Computed values

When K2SeBr6 (No. 225) is calculated with PET-OMat-S (machine-learned potential), the volume is 34.2 Å³/atom. When it is measured, the volume is 30.91 Å³/atom (diffraction).
We ran PBEsol on ZrPtGe2Si2 (No. 5) and found that its mean distance from the Pt site to its 10 nearest neighbours is 2.806 Å.
We ran MACE-MPA-0 (machine-learned potential) on AlB4N4P (R3m) and found that its elastic constant C44 is 112.4 GPa.
We ran PBE on HfPtSi4 (No. 38) (at 4 GPa) and found that its lattice constant a is 4.341 Å, its lattice constant b is 3.486 Å, its lattice constant c is 11.93 Å, its density is 8.939 g/cm³ and its mean distance to the nearest neighbour is 2.578 Å.
We ran WC on In2SbP (No. 115) and found that its lowest optical phonon at the zone centre (negative if imaginary) is 45.73 cm⁻¹.
When Ge3C2S2 (No. 143) (ε_biax = +1% in the (0001) plane) is calculated with AM05, the density of states within about 0.4 eV of the Fermi level is 0.172 states/eV per atom.
When PbCdSeTe (No. 160) (uniaxial [0001] strain of -0.8%) is calculated with revTPSS, the energy relative to the unstrained cell is 0.213 meV/atom and the uniaxial stress, positive in tension is -0.301 GPa.
When Ba2CaB2O6 (No. 12) (ε_biax = -3% in the (001) plane) is calculated with PBEsol, the lattice constant a is 9.366 Å, the lattice constant b is 5.261 Å, the lattice constant c is 6.683 Å, the density is 4.901 g/cm³, the mean distance to the nearest neighbour is 1.702 Å and the shortest distance from O to its first shell of neighbours is 1.379 Å. When Ba2CaB2O6 (C2/m) is measured, a = 9.636, b = 5.432, c = 6.635 Å (crystal structure determination by diffraction, on the paper's own axes).
We ran PBEsol on InGaAl2O6 (No. 146) (ordered, space group R3, 88% unlike pairs) and found that its formation energy is -2.43 eV/atom.
We ran r2SCAN on MgMn2O4 (No. 70) and found that its net magnetic moment is 0.00 μB/atom. Measurements on MgMn2O4 (phase not stated) find a saturation moment per atom of 0.029 μB (4.2 K, approximate).
We ran PW91 on W2TiVO8 (No. 47) (remark: doubtful) and found that its density of states within about 0.4 eV of the Fermi level is 0.610 states/eV per atom.
When KSc2AgTe4 (No. 10) is calculated with PET-MAD-S 1.6 (machine-learned potential), the lowest optical phonon at the zone centre (negative if imaginary) is -33.65 cm⁻¹.
When stannite Cu2MnSnS4 (uniaxial [100] strain of -1.5%) is calculated with MACE-MPA-0 (machine-learned potential), the volume is 20.5 Å³/atom.
When SrAg2Hg (No. 63) (uniaxial [001] strain of +2.4%) is calculated with PBE, the longest distance from Sr to its first shell of neighbours is 4.217 Å and the mean transverse strain is -0.896 %.
We ran PET-OMAD-S (machine-learned potential) on GaAlP2 (No. 160) (uniaxial [1-100] strain of +3%) and found that its volume is 20.6 Å³/atom.
We ran LDA on Ge3Si3N8 (No. 6) and found that its hole mass (harmonic mean over directions) is 1.189 m_e.
When FePb2TaO6 (No. 12) is calculated with r2SCAN, the volume is 12.8 Å³/atom.
When KLi2AuO2 (No. 44) is calculated with vdW-DF-C09 (remark: doubtful: it relaxed to a cell whose proportions differ from the given one's by over 8%), the formation energy is -1.14 eV/atom.
We ran PBEsol on C (Fd-3m) (+4.5% uniaxial strain along [001]) and found that its theoretical smallest direct gap is 5.061 eV. When unstrained C (diamond, Fd-3m) is measured, the smallest direct gap is 7.3 eV.
We ran PBEsol on NbSnS2 (No. 194) and found that its volume is 20.3 Å³/atom. Experimentally, it has a volume of 20.78 Å³/atom (diffraction).
When SrCaCu2Sb2 (No. 164) (uniaxial [0001] strain of -1%) is calculated with PBE+D4 (remark: doubtful), the density of states within about 0.2 eV of the Fermi level is 0.063 states/eV per atom.
When Mg2CdZnS4 (No. 6) is calculated with HSE06@PBE, the theoretical band gap is 3.16 eV.
When CuAu-ordered Ga2PAs (ε_biax = -3% in the (001) plane, all other strains zero) is calculated with PBE, the lowest optical phonon at the zone centre (negative if imaginary) is 77.74 cm⁻¹.
When Pb2HfSnO6 (No. 123) is calculated with PBE, the volume is 14.4 Å³/atom.
We ran PBE on Pd2Ni2GeSi3 (No. 6) and found that its lattice constant a is 5.481 Å, its lattice constant b is 3.451 Å, its lattice constant c is 5.963 Å, its density is 7.172 g/cm³, its mean distance to the nearest neighbour is 2.359 Å and its β of the conventional cell is 90.44 °.
We ran PBEsol on SiGe (No. 11) (ε_biax = +2% in the (001) plane) and found that its longest distance from Si to its first shell of neighbours is 2.437 Å and its strain normal to the (001) plane is -0.863 %.
We ran PBE on LaScO3 (P3m1) (on the lattice of GdScO3) and found that its theoretical smallest direct gap is 3.960 eV. In the lab, unstrained LaScO3 (Pnma) shows a band gap of 6.0 eV (onset of optical conductivity).
We ran revPBE+D3(BJ) on a 2D form of AlBAs2 and found that its theoretical band gap is 1.59 eV.
When cubic CsPbF3 (Pm-3m) is calculated with SevenNet-0 (machine-learned potential), the formation energy is -2.51 eV/atom.
When Li5TiP3 (No. 15) is calculated with PBE, the mean electron effective mass is 0.63 m_e.
We ran PBE+U on Sr3Ti4Cr2O15 (No. 5) and found that its volume is 12.5 Å³/atom.
We ran PBE+D3 on ilmenite CdSnO3 (R-3) (remark: doubtful: it includes the strain energy of another functional's geometry) and found that its energy relative to the R32 structure is -43.05 meV/atom.